fluorite-type LaH2 (Fm-3m), +2% biaxial strain in the (110) plane | DFT-PBEsol | ρ(300 K): 17.0 μΩ·cm; vs lab value: unstrained LaH2 (Fm-3m): resistivity 30 μΩ cm (295 K)
ordered Sn$_{0.25}$Ge$_{0.75}$ (#115) | DFT (r2SCAN) | mean atomic volume: 25.8 Å³/atom